Simulation summary

Q: What does PET-OMAD-S (machine-learned potential) give for Ta$_2$Co (space group I4/mcm, No. 140) (uniaxial strain ε = -1.6% along [001])?
A: The average volume per atom is 15 Å3/atom.
Measurements on unstrained Ta2Co (I4/mcm) find a volume of 15.49 Å³/atom (diffraction).

Task: estimate the r2SCAN meta-GGA result for HfZrNi2Si4 (space group P4mm) (at 6 GPa).
Answer: average volume per atom 14 Å3/atom

Task: estimate the r2SCAN+rVV10 result for PbAsSe (space group Pnna).
Answer: average volume per atom 29 Å3/atom

Q: What does vdW-DF-cx give for Y$_2$Ag$_5$Si$_2$ (space group P4/mmm, No. 123)?
A: The average volume per atom is 19 Å3/atom.

Task: estimate the DFT (PBEsol) result for BaAl$_2$ZrO$_6$ (space group P2$_1$/c, No. 14).
Answer: average volume per atom 14 Å3/atom

Task: estimate the DFT (PBEsol) result for CaCuP (space group Amm2, No. 38) (remark: doubtful: it relaxed to a cell whose proportions differ from the given one's by over 8%).
Answer: average volume per atom 18 Å3/atom

Q: What does DFT (PBEsol) give for Ba2IrO4 (space group I4/mmm)?
A: The average volume per atom is 15 Å3/atom.

Task: estimate the rev-vdW-DF2 result for NbMoS$_4$ (space group P$\bar{3}$m1, No. 164).
Answer: average volume per atom 19 Å3/atom

Q: What does DFT (PBEsol) give for InSbS$_4$ (space group P$\bar{1}$, No. 2)?
A: The average volume per atom is 22 Å3/atom.

Q: What does OFR2 give for vanadium digermanide (VGe$_2$) (space group Fddd, No. 70)?
A: The average volume per atom is 14 Å3/atom.

Q: What does r2SCAN meta-GGA give for Nb$_2$Fe$_3$Sn$_2$ (space group R3m, No. 160)?
A: The average volume per atom is 16 Å3/atom.

Q: What does SevenNet-l3i5 (machine-learned potential) give for ordered ScTa$_{0.5}$Nb$_{0.5}$O$_4$ (space group P2, No. 3)?
A: The average volume per atom is 12 Å3/atom.

Task: estimate the r2SCAN meta-GGA result for Y$_2$Pt$_4$MgGa (space group P$\bar{3}$m1, No. 164).
Answer: average volume per atom 19 Å3/atom

Task: estimate the HSE06 hybrid DFT result for ordered In$_{0.25}$Ga$_{0.5}$Al$_{0.25}$P (space group I$\bar{4}$, No. 82).
Answer: average volume per atom 22 Å3/atom

Q: What does DFT (PBEsol) give for PtAg (space group Fd$\bar{3}$m, No. 227)?
A: The average volume per atom is 16 Å3/atom.

Q: What does r2SCAN+rVV10 give for InBiSSe$_2$ (space group P3m1, No. 156)?
A: The average volume per atom is 26 Å3/atom.